{"compound": "MoCo3Al2", "space_group": "P4/mmm, no. 123", "method": "DFT (r2SCAN)", "lattice constant a [Å]": 2.736, "lattice constant c [Å]": 9.375}
{"compound": "Ba2Zn2Al", "space_group": "C2/m", "system": "Mg substituting for Zn (9-fold site), 1 in 12", "method": "DFT-PBEsol", "lattice constant a [Å]": 11.40, "lattice constant b [Å]": 4.914, "lattice constant c [Å]": 11.52, "mean distance from the doped site to its 2 nearest neighbours [Å]": 2.762, "change in volume per atom [%]": 1.985}
{"compound": "LiFeO3", "space_group": "R-3, no. 148", "system": "manganese replacing iron (Mn_Fe), 1 in 8", "method": "DFT (r2SCAN)", "lattice constant a [Å]": 4.824, "lattice constant c [Å]": 13.79, "mean distance from the doped site to its 6 nearest neighbours [Å]": 1.853, "change in volume per atom [%]": 0.218}
{"compound": "ScHfSn", "system": "(100) film, about 8 Å thick ({110} on the underlying tetragonal axes)", "method": "DFT-PBEsol", "lattice constant a [Å]": 4.184, "lattice constant b [Å]": 7.750, "mean distance to the nearest neighbour [Å]": 2.927, "height between the outermost atoms [Å]": 6.426}
{"compound": "SnGe9Si2", "space_group": "P-4m2, no. 115", "method": "DFT (r2SCAN)", "lattice constant a [Å]": 4.035, "lattice constant c [Å]": 17.12}
{"compound": "gamma-GaSe", "system": "iron replacing selenium (Fe_Se) (site 2 of 2), 1 in 14", "method": "r²SCAN+D3(BJ)", "lattice constant a [Å]": 3.743, "lattice constant c [Å]": 23.17, "mean distance from the doped site to its 3 nearest neighbours [Å]": 2.480, "change in volume per atom [%]": -4.515}
{"compound": "BaMgAg", "space_group": "I4/mmm, no. 139", "method": "DFT (r2SCAN)", "lattice constant a [Å]": 4.752, "lattice constant c [Å]": 16.90}
{"compound": "Ba3V4O13", "space_group": "C2/c, no. 15", "system": "bromine replacing oxygen (Br_O) (site 1 of 7), 1 in 26", "method": "hybrid DFT (HSE06)", "lattice constant a [Å]": 15.88, "lattice constant b [Å]": 9.479, "lattice constant c [Å]": 10.13, "mean distance from the doped site to its 2 nearest neighbours [Å]": 2.466, "change in volume per atom [%]": 4.916}
{"compound": "Ta3RhCo8", "space_group": "P2/m, no. 10", "system": "niobium replacing tantalum (Nb_Ta) (next to 10 Co and 2 Rh), 1 in 6", "method": "DFT (r2SCAN)", "lattice constant a [Å]": 5.144, "lattice constant b [Å]": 3.634, "lattice constant c [Å]": 8.116, "mean distance from the doped site to its 12 nearest neighbours [Å]": 2.578, "change in volume per atom [%]": 0.021}
{"compound": "zinc-blende ZnS", "system": "germanium replacing zinc (Ge_Zn), 1 in 16", "method": "DFT (r2SCAN)", "lattice constant a [Å]": 5.431, "mean distance from the doped site to its 4 nearest neighbours [Å]": 2.575, "change in volume per atom [%]": 2.339}
{"compound": "KSrNb2O6F", "space_group": "Immm, no. 71", "method": "DFT (r2SCAN)", "lattice constant a [Å]": 3.861, "lattice constant b [Å]": 7.683, "lattice constant c [Å]": 22.41, "experiment": "a = 3.86, b = 7.693, c = 22.22 Å (298 K, diffraction, on the paper's own axes)"}
{"compound": "Ge8SSe2Te5", "space_group": "P1, no. 1", "system": "bismuth replacing tellurium (Bi_Te) (site 1 of 5), 1 in 10", "method": "DFT (r2SCAN)", "remark": "doubtful: the cells may differ in a second way, such as a distortion that only some of them made, so their differences needn't come from the stated change", "lattice constant a [Å]": 4.143, "lattice constant b [Å]": 7.189, "lattice constant c [Å]": 15.68, "mean distance from the doped site to its 6 nearest neighbours [Å]": 2.999, "change in volume per atom [%]": 1.929}
{"compound": "FeRh4Co", "space_group": "Pmmm", "method": "DFT (r2SCAN)", "lattice constant a [Å]": 3.830, "lattice constant b [Å]": 3.832, "lattice constant c [Å]": 10.78}
{"compound": "ordered Ba0.5Sr0.5Al2", "space_group": "F-43m, no. 216", "method": "DFT (r2SCAN)", "lattice constant a [Å]": 8.395}
{"compound": "Ag2HgGeTe4", "space_group": "I-4, no. 82", "system": "cobalt replacing silver (Co_Ag) (site 1 of 2), 1 in 8", "method": "DFT (r2SCAN)", "lattice constant a [Å]": 6.409, "lattice constant c [Å]": 12.47, "change in volume per atom [%]": -1.055}
{"compound": "Nb2Pt3", "space_group": "Fmmm, no. 69", "method": "DFT (r2SCAN)", "lattice constant a [Å]": 3.975, "lattice constant b [Å]": 3.977, "lattice constant c [Å]": 20.27, "density [g/cm³]": 15.99, "mean distance to the nearest neighbour [Å]": 2.790, "mean distance from Pt to its 12 nearest neighbours [Å]": 2.838}
{"compound": "Rb2PbO3", "space_group": "Pnma, no. 62", "method": "DFT (r2SCAN)", "lattice constant a [Å]": 6.060, "lattice constant b [Å]": 10.91, "lattice constant c [Å]": 7.396, "experiment": "a = 5.98, b = 10.8, c = 7.49 Å (diffraction, on the paper's own axes)"}
{"compound": "K3WO3F3", "space_group": "R3, no. 146", "method": "hybrid DFT (HSE06)", "lattice constant a [Å]": 6.250, "lattice constant c [Å]": 15.56}
{"compound": "Zr2Al2Si2C5", "space_group": "R-3m, no. 166", "system": "gallium replacing aluminum (Ga_Al), 25% Ga", "method": "DFT (r2SCAN)", "lattice constant a [Å]": 3.280, "lattice constant c [Å]": 40.91, "mean distance from the doped site to its 3 nearest neighbours [Å]": 1.933, "change in volume per atom [%]": 0.746}
{"compound": "MgAg2SnTe4", "space_group": "I-42m, no. 121", "system": "indium replacing magnesium (In_Mg), 1 in 5", "method": "DFT (r2SCAN)", "lattice constant a [Å]": 6.455, "lattice constant c [Å]": 13.03, "mean distance from the doped site to its 4 nearest neighbours [Å]": 2.847, "change in volume per atom [%]": 0.820}
{"compound": "YAu2", "space_group": "I4/mmm, no. 139", "system": "indium replacing gold (In_Au), 1 in 18", "method": "DFT (r2SCAN)", "lattice constant a [Å]": 3.729, "lattice constant c [Å]": 9.097, "mean distance from the doped site to its 10 nearest neighbours [Å]": 3.065, "change in volume per atom [%]": 1.101}
{"compound": "GeSbF5", "space_group": "P1, no. 1", "method": "rVV10", "lattice constant a [Å]": 5.777, "lattice constant b [Å]": 6.241, "lattice constant c [Å]": 7.166}
{"compound": "RbKMgCl4", "space_group": "I4mm, no. 107", "system": "cadmium replacing magnesium (Cd_Mg), 1 in 5", "method": "hybrid DFT (HSE06)", "lattice constant a [Å]": 5.052, "lattice constant c [Å]": 15.99, "mean distance from the doped site to its 6 nearest neighbours [Å]": 2.608, "change in volume per atom [%]": 2.041}
{"compound": "Mo2VSe6", "space_group": "Cm, no. 8", "method": "rVV10", "lattice constant a [Å]": 12.94, "lattice constant b [Å]": 3.365, "lattice constant c [Å]": 10.07, "density [g/cm³]": 6.300, "mean distance to the nearest neighbour [Å]": 2.539, "β of the conventional cell [°]": 120.5}
{"compound": "Ca5MnSe6", "space_group": "C2/m, no. 12", "system": "bromine replacing selenium (Br_Se) (site 2 of 2), 1 in 18", "method": "DFT (r2SCAN)", "lattice constant a [Å]": 7.169, "lattice constant b [Å]": 12.44, "lattice constant c [Å]": 7.165, "mean distance from the doped site to its 6 nearest neighbours [Å]": 3.071, "change in volume per atom [%]": -0.013}
{"compound": "CsCu4S3", "space_group": "P4/mmm, no. 123", "method": "DFT (r2SCAN)", "lattice constant a [Å]": 3.948, "lattice constant c [Å]": 9.690, "experiment": "a = 3.975, c = 9.689 Å (X-ray diffraction)"}
{"compound": "cubic Laves phase NbCo2", "system": "tin replacing cobalt (Sn_Co), 1 in 16", "method": "DFT (r2SCAN)", "lattice constant a [Å]": 6.757, "mean distance from the doped site to its 6 nearest neighbours [Å]": 2.485, "change in volume per atom [%]": 3.743}
{"compound": "TlNbOF4", "space_group": "C2", "method": "DFT-PBEsol", "lattice constant a [Å]": 12.07, "lattice constant b [Å]": 3.975, "lattice constant c [Å]": 7.770, "density [g/cm³]": 4.525, "mean distance to the nearest neighbour [Å]": 2.003, "β of the conventional cell [°]": 130.0}
{"compound": "InAl3As4", "space_group": "Pmm2", "method": "DFT (r2SCAN)", "lattice constant a [Å]": 4.085, "lattice constant b [Å]": 8.180, "lattice constant c [Å]": 5.775, "density [g/cm³]": 4.264, "mean distance to the nearest neighbour [Å]": 2.476, "mean distance from As to its 4 nearest neighbours [Å]": 2.504}
{"compound": "Na2PbI4", "space_group": "Cmmm, no. 65", "system": "tin replacing lead (Sn_Pb), 12.5% Sn", "method": "hybrid DFT (HSE06)", "lattice constant a [Å]": 9.220, "lattice constant b [Å]": 13.13, "lattice constant c [Å]": 4.615, "mean distance from the doped site to its 6 nearest neighbours [Å]": 3.197, "change in volume per atom [%]": -0.165}
{"compound": "monoclinic GdNbO4", "system": "tin replacing niobium (Sn_Nb), 1 in 4", "method": "DFT-PBEsol", "lattice constant a [Å]": 7.122, "lattice constant b [Å]": 11.00, "lattice constant c [Å]": 5.125, "mean distance from the doped site to its 4 nearest neighbours [Å]": 1.995, "change in volume per atom [%]": 0.714}
{"compound": "BaZrF6", "space_group": "Cmme", "method": "hybrid DFT (HSE06)", "lattice constant a [Å]": 7.664, "lattice constant b [Å]": 11.39, "lattice constant c [Å]": 5.543, "density [g/cm³]": 4.702, "mean distance to the nearest neighbour [Å]": 2.157, "mean distance from Zr to its 8 nearest neighbours [Å]": 2.134, "experiment": "a = 7.681, b = 11.357, c = 5.511 Å (293 K, diffraction, on the paper's own axes)"}